DFT results

Task: estimate the hybrid DFT (HSE06) result for LaFeSnN (P4/nmm) (spins alternating (100) planes).
Answer: largest local magnetic moment (spin contribution) 3.000 μ_B

Q: What does DFT (LDA) give for PtAl₄Sn (P4/mmm)?
A: The electronic density of states near the Fermi level (within about 0.2 eV) is 0.262 states/eV per atom.

Task: estimate the MVS result for Fe2CuAl2Ga (I4/mmm).
Answer: electronic density of states near the Fermi level (within about 0.4 eV) 0.727 states/eV per atom and largest local magnetic moment (spin contribution) 2.103 μ_B

Q: What does DFT (LDA) give for Zr2CoPtCu2Al2 (P-4m2)?
A: The electronic density of states near the Fermi level (within about 0.2 eV) is 0.672 states/eV per atom.

Task: estimate the DFT-PBEsol result for BaMn₂Ge₂ (I4/mmm) ((001) in-plane biaxial strain of +1%).
Answer: lattice strain perpendicular to the (001) planes -1.459 %

Task: estimate the rev-vdW-DF2 result for HfSe3 (Cmcm) (+0.5% biaxial strain in the (010) plane).
Answer: electronic density of states near the Fermi level (within about 0.2 eV) 0.115 states/eV per atom, strain energy 0.314 meV atom⁻¹ and direction-averaged in-plane stress σ_ip (positive for tension) 0.597 GPa

Task: estimate the v2-sregTM result for NaFeSb2O6 (R3) (on the lattice of NaFeBi2O6).
Answer: largest local magnetic moment (spin contribution) 3.995 μ_B

Task: estimate the MACE-MPA-0 (machine-learned potential) result for LaFeN2 (P3121) (remark: without LO-TO splitting).
Answer: highest phonon wavenumber at q = 0 (without LO–TO splitting) 619 cm⁻¹

Q: What does PET-OMat-S (machine-learned potential) give for YNiIn (Pnma) (remark: without LO-TO splitting)?
A: The highest phonon wavenumber at q = 0 (without LO–TO splitting) is 186 cm⁻¹.

Q: What does DFT-PBEsol give for Rb3TeO3F3 (R3) (on the lattice of Cs3TeO3F3)?
A: The bulk modulus B_0 is 15 GPa.

Task: estimate the mBJ result for ordered Al₂Sn₀.₅Si₀.₅Se (I4̄).
Answer: effective mass of electrons 0.40 m_0

Q: What does PET-OMat-S (machine-learned potential) give for Ti4Mn3Fe (P4/mmm) (+3% biaxial strain in the (100) plane)?
A: The volume is 13.8 Å3/atom.

Q: What does DFT (r2SCAN) give for SnPtS4 (I41md)?
A: The formation energy is -0.20 eV atom⁻¹.

Q: What does MACE-MPA-0 (machine-learned potential) give for BeCdSnGeP₄ (I4̄)?
A: The shear modulus (VRH average) is 28.85 GPa, the isotropic Young's modulus in the Voigt–Reuss–Hill (VRH) scheme is 75.17 GPa, the c11 is 84.31 GPa, the c12 is 47.33 GPa, the c13 is 51.77 GPa and the c33 is 105.9 GPa.

Task: estimate the DFT (LDA) result for C₂₆H₁₀N₄ (P1̄) (at 2 GPa).
Answer: volume 9.0 Å3/atom
As measured, C26H10N4 (P-1) at ambient pressure has a volume of 12.45 Å³/atom (100 K, diffraction).

Q: What does DFT (LDA) give for In3B2PAs4 (Imm2) (remark: doubtful: it includes the strain energy of another functional's geometry)?
A: The formation energy is 0.12 eV atom⁻¹.

Q: What does HSE12+SOC give for Li₂ThBi₂ (P3̄m1)?
A: The computed band gap is 0.19 eV.

Task: estimate the rev-vdW-DF2 result for ordered Y₂Sn₀.₅Si₀.₅S (I4̄m2).
Answer: volume 24.2 Å3/atom

Q: What does DFT-PBEsol give for Ti₃Pt (Cmcm)?
A: The Debye temperature from elastic wave velocities is 243.0 K.

Task: estimate the MACE-MPA-0 (machine-learned potential) result for ScSb₂ (P4/nmm).
Answer: c11 87.35 GPa, c12 61.87 GPa, c13 27.84 GPa, c33 87.18 GPa, c44 -246.3 GPa and Γ-point frequency of the computational cell's topmost phonon branch 197.9 cm⁻¹

Q: What does r2SCAN+D3(BJ) give for C₁₄H₁₂N₂O₄ (P1̄) (biaxially strained by +1.6% in the (001) plane, cell otherwise fixed) (remark: doubtful)?
A: The effective mass of electrons is 3.53 m_0.

Task: estimate the optB88-vdW result for Ag₂AuSb₄ (C2/m).
Answer: electronic density of states near the Fermi level (within about 0.2 eV) 0.518 states/eV per atom

Task: estimate the OFR2 result for LaNi4Al3 (R-3m).
Answer: electronic density of states near the Fermi level (within about 0.2 eV) 0.553 states/eV per atom

Task: estimate the optB88-vdW+U result for CrIBr₂ (C2) (ISPIN = 1).
Answer: computed band gap 0.00 eV

Task: estimate the r2SCAN+D3(BJ) result for NbW₃S₄Se₄ (P6̄m2) ((0001) in-plane biaxial strain of -1%).
Answer: unit-cell edge length a 3.235 Å, lattice parameter c 25.38 Å, theoretical density 7.861 g/cc, avg. NN distance r_NN 2.468 Å, smallest first-neighbour distance of niobium 2.553 Å and distance from Nb to its farthest first-shell neighbor 2.553 Å

Task: estimate the hybrid DFT (HSE06) result for Co6CuAg (Pmm2) (at 5 GPa) (remark: doubtful: the cells may be in different spin or electronic states, so their differences needn't come from the stated change).
Answer: net magnetic moment μ 1.48 μB/atom

Task: estimate the DFT (r2SCAN) result for V₅Ge₃ (P6₃/mcm) ((0001) in-plane biaxial strain of +3%) (remark: doubtful).
Answer: electronic density of states near the Fermi level (within about 0.4 eV) 0.717 states/eV per atom, spin polarisation near the Fermi level 22.49 %, largest local magnetic moment (spin contribution) 1.348 μ_B, strain energy 28.82 meV atom⁻¹ and direction-averaged in-plane stress σ_ip (positive for tension) 10.47 GPa

Task: estimate the DFT-PBEsol result for Pd₃InSn₂ (P6/mmm).
Answer: wavenumber of the lowest-lying optical phonon at the Brillouin zone centre (negative if imaginary) 47.68 cm⁻¹

Q: What does DFT (r2SCAN) give for Li₄UO₅ (I4/m) ((001) in-plane biaxial strain of +1.5%)?
A: The static ε_r is 16.9.

Q: What does hybrid DFT (HSE06) give for Y3Ru2Zn4 (C2/m) (+3% biaxial strain in the (001) plane, other dimensions held)?
A: The computed band gap is 0.00 eV.

Task: estimate the HSE06+D3(BJ) result for ordered GaTe₀.₅Se₀.₂₅S₀.₂₅ (R3m).
Answer: computed lowest direct bandgap 1.220 eV, harmonic mean of the directional hole effective masses 0.254 m_0, shear modulus (VRH average) 23.41 GPa, isotropic Young's modulus in the Voigt–Reuss–Hill (VRH) scheme 57.63 GPa, c11 97.96 GPa and c12 25.15 GPa

Task: estimate the hybrid DFT (HSE06) result for Cu₂CdSnS₂Se₂ (C2).
Answer: volume 23.1 Å3/atom